First-principles data

## Fe2PSiY in I4mm, Pt substituting for Fe (Pt_Fe), on 1 of 10 sublattice sites
LDA results
electronic DOS in a window of about ±0.4 eV centered on the Fermi energy: 0.562 states/eV per atom

## HfNi3Zn2 in P-3m1, In substituting for Zn (next to 3 Hf, 8 Ni and 3 Zn), 1 in 12
r²SCAN results
electronic DOS in a window of about ±0.4 eV centered on the Fermi energy: 0.572 states/eV per atom

## Cd2OTe in I-42d, (110) surface, 6.1 Å film
N12-SX results
theoretical band gap Eg: 1.7 eV

## CrPdP in P-62m, (10-10) surface, 5.5 Å film
PBEsol results
net magnetization: 1.1 μB per atom

## Ir5NbTa4 in P4/mmm, Ti substituting for Ta (Ti_Ta) (site 2 of 2), on 1 of 16 sublattice sites
r²SCAN+SOC results
electronic DOS in a window of about ±0.4 eV centered on the Fermi energy: 0.781 states/eV per atom

## Pd8Te (110) surface in I4/mmm, t_film = 11.7 Å
rVV10 results
work function φ: 5.2 eV

## CN2Ta2W in P1, neutral W vacancy (V_W), 36-atom supercell
r²SCAN+D3(BJ)-ATM+SOC results
electronic DOS in a window of about ±0.4 eV centered on the Fermi energy: 0.217 states/eV per atom

## rock-salt zinc monoxide in Fm-3m, N substituting for O (N_O), 25% N substitution
r²SCAN results
remark: doubtful: the moment doesn't fit the electron count, so bands are partly filled on this k-mesh
net magnetic moment of the simulation cell (spin only): 0.731 μ_B
maximum local spin moment: 0.297 μ_B

## TeTi3, (111)-cut slab, approximately 7 Å thick, with Hf on the outermost Ti sites
PBEsol results
work function φ: 4.1 eV

## zircon scandium orthovanadate, Na substituting for vanadium (Na_V), on 1 of 8 sublattice sites
r²SCAN+rVV10 results
remark: doubtful
theoretical width of the largest electronic gap close to EF: 1.400 eV
observed: undoped ScVO4 (I41/amd): optical gap 3.49 eV (77 K, lowest band of the luminescence excitation spectrum)

## NbNi2Ta in Imma
r²SCAN results
electronic DOS in a window of about ±0.4 eV centered on the Fermi energy: 0.572 states/eV per atom
isotropic shear modulus μ (Hill approximation): 79.30 GPa
Hill Young's modulus EH: 212.0 GPa
E_mix (ref. TaNi and NbNi, both P4/nmm): 0.895 meV atom⁻¹
Voigt-Reuss-Hill Poisson ratio ν_VRH: 0.337
vL (polycrystal): 5.329 km/s

## C5Si4W in R3m
vdW-DF-cx results
electronic DOS in a window of about ±0.4 eV centered on the Fermi energy: 0.255 states/eV per atom

## WRu3Si2 in P4/mmm
SCAN results
electronic DOS in a window of about ±0.4 eV centered on the Fermi energy: 0.389 states/eV per atom

## Au4In2Sb in R-3m
r²SCAN results
mean atomic volume: 22 Å3/atom

## VCo2NiSi5 in P3m1, (11-20) surface, 7.5 Å film
vdW-DF-C09 results
electronic DOS in a window of about ±0.2 eV centered on the Fermi energy: 0.510 states/eV per atom

## WC-type hafnium monosulfide, O substituting for S (O_S), on 1 of 18 sublattice sites
PBEsol results
electronic DOS in a window of about ±0.4 eV centered on the Fermi energy: 0.116 states/eV per atom

## Ba2Sb4Sn2Sr (010) surface in C2/m, t_film = 5.3 Å
HSE06 results
theoretical min. direct gap: 0.504 eV

## MgSc2Au4In in R-3m
PBEsol results
electronic DOS in a window of about ±0.4 eV centered on the Fermi energy: 0.466 states/eV per atom

## Cu2LiSbSe4 in I-42m, Sn substituting for Sb (Sn_Sb), on 1 of 4 sublattice sites
r²SCAN results
theoretical width of the largest electronic gap close to EF: 0.380 eV
theoretical HOMO-LUMO energy gap ΔEHL: 0.000 eV

## CLa5S4 in I4/m
MACE-MPA-0 (machine-learned potential) results
incompressibility: 74 GPa

## SrBi2O6 in P-31m, Ru substituting for Bi, 25% Ru
HSE06 results
lattice parameter a: 5.453 Å
c-axis length: 5.374 Å
average bond length at the dopant site (6 nearest neighbors): 1.948 Å
relative variation of the volume per atom: -3.470 %

## Ag8P in I4/mmm, neutral H in an interstitial position (H_i), 27-atom supercell
HSE06 results
electronic DOS in a window of about ±0.4 eV centered on the Fermi energy: 0.240 states/eV per atom

## Ti5TaIr2 in P-4m2, neutral Ir-on-Ti antisite (site 1 of 2), 32-atom cell
r²SCAN+rVV10 results
electronic DOS in a window of about ±0.4 eV centered on the Fermi energy: 0.992 states/eV per atom

## PdSi2Zr2 in Immm
SG4 results
electronic DOS in a window of about ±0.2 eV centered on the Fermi energy: 0.622 states/eV per atom